SrAl4 (space group I4/mmm)
functional: r²SCAN+D4
density of electronic states g(E) within roughly 0.2 eV on either side of the Fermi level: 0.234 states/eV per atom

LiMg₆InO₈ (space group P4/mmm), biaxial ε∥ = +0.75%, (110) plane
functional: PBE
remark: doubtful
hole eff. mass (directional harmonic avg.): 1.473 mₑ

Pb₂MgSe₂Te (space group P3̄m1), under uniaxial strain of +1.6% in the [0001] direction
functional: PBEsol
average volume per atom: 27 Å3/atom

SrHgOTe (space group Cmcm)
functional: HSE06@PBE
theoretical band gap Eg: 0.7 eV

SnSiO4 (space group Cc), +2.4% uniaxial strain along [010], other dimensions held
functional: HSE06@PBE
theoretical smallest direct gap: 5.048 eV

Ca₂CdNiO₆ (space group P4/mmm), lattice parameters set to Ca₂MnNiO₆ values
functional: RPBE
magnetic moment per atom: 0.1 Bohr magnetons per atom

InS, sheet, +0.75% in-plane uniaxial strain perpendicular to the shortest lattice vector
functional: MACE-MPA-0 (machine-learned potential)
strain energy per atom: 0.349 meV atom⁻¹
uniaxial stress (tension positive): 0.441 N/m

NaSbTe₂ (space group R3̄m), under uniaxial strain of +2.4% in the [0001] direction
functional: CHGNet 0.3.0 (machine-learned potential)
strain energy per atom: 0.358 meV atom⁻¹
uniaxial tensile stress (negative in compression): 0.158 GPa

RbKNb₂O₆ (space group P4/mmm), under uniaxial strain of -0.8% in the [001] direction
functional: SevenNet-l3i5 (machine-learned potential)
average volume per atom: 13 Å3/atom

TiReSe4 (space group P-6m2), at 2 GPa
functional: PBE+D3(BJ)
a: 3.363 angstrom
lattice constant c: 11.95 angstrom
D_calc: 7.803 g/cm3
average nearest-neighbor distance: 2.524 angstrom
d_min(Re–first shell): 2.516 angstrom
longest Re–X distance (X = first-shell neighbor): 2.516 angstrom

Cu₂ZnGeTe₄ (space group I4̄2m)
functional: PBEsol
average volume per atom: 27 Å3/atom

Ca₂CuSbO₄ (space group P4/mmm), at a pressure of 15 GPa
functional: PBE
a: 4.069 angstrom
lattice constant c: 5.893 angstrom
D_calc: 5.606 g/cm3
average nearest-neighbor distance: 2.137 angstrom
d_min(Sb–first shell): 2.035 angstrom
longest Sb–X distance (X = first-shell neighbor): 2.035 angstrom

Zr₂Sn₂SSe₇ (space group Cm), (100) in-plane biaxial strain of -4.5%, no out-of-plane cell relaxation
functional: PBE+D3(BJ)
average nearest-neighbor distance: 2.632 angstrom
d_min(S–first shell): 2.490 angstrom
longest S–X distance (X = first-shell neighbor): 2.684 angstrom

rocksalt LiH
functional: PBE
mean clamped-ion dielectric constant: 4.377
mean long-wavelength refractive index: 2.092
birefringence n∥ − n⊥ relative to the optic axis: 0.000
experiment: electronic permittivity = 3.61, refractive index = 1.9847 (at 589.2 nm, 298 K, prism refraction)

Zr2AlC MAX phase (space group P63/mmc)
functional: BLYP
density of electronic states g(E) within roughly 0.2 eV on either side of the Fermi level: 0.350 states/eV per atom

W3MoGeSi7 (space group Cm), +2.4% biaxial strain in the (001) plane
functional: r2SCAN
longest W–X distance (X = first-shell neighbor): 2.710 angstrom
lattice strain Δd/d0 of the (001) planes: -0.838 %

Co2NiP2O8 (space group P21/c)
functional: PBE+U
a: 5.993 angstrom
unit cell dimension b: 4.771 angstrom
lattice constant c: 10.32 angstrom
β angle of the conventional unit cell: 90.70 °

B1 InN
functional: PBE
G_VRH: 95.98 GPa
aggregate Young's modulus Y (VRH): 240.3 GPa
single-crystal elastic constant C11: 254.0 GPa
single-crystal elastic constant C12: 115.4 GPa
single-crystal elastic constant C44: 119.4 GPa
ν_VRH: 0.252

hexagonal BN, under uniaxial strain of -1.5% in the [0001] direction
functional: HSE06@PBE
theoretical smallest direct gap: 4.735 eV
experiment: BN (hexagonal (layered), P63/mmc): smallest direct gap = 6.42 eV (film, 300 K, photocurrent excitation spectroscopy)

BaPS3 (space group P21/c)
functional: revPBE
hole eff. mass (directional harmonic avg.): 1.353 mₑ

Fe₆PtPd₅ (space group P4/mmm)
functional: EAM (force field)
average volume per atom: 13 Å3/atom

Pt₅SSe₆Te₃ (space group P3m1), biaxial ε∥ = +1%, (0001) plane
functional: rev-vdW-DF2
density of electronic states g(E) within roughly 0.4 eV on either side of the Fermi level: 0.356 states/eV per atom
strain energy per atom: 2.160 meV atom⁻¹
average in-plane stress (tensile positive): 1.615 GPa

VSnS₂Se₂ (space group P3m1)
functional: PBEsol
density of electronic states g(E) within roughly 0.2 eV on either side of the Fermi level: 0.378 states/eV per atom
degree of spin polarisation around EF: 75.58 %
highest spin moment of any atom: 1.130 μ_B

W₄SeS₇ (space group R3m)
functional: PBE+D3(BJ)
a: 6.343 angstrom
lattice constant c: 18.29 angstrom
D_calc: 8.117 g/cm3
average nearest-neighbor distance: 2.418 angstrom
d_min(W–first shell): 2.408 angstrom
longest W–X distance (X = first-shell neighbor): 2.530 angstrom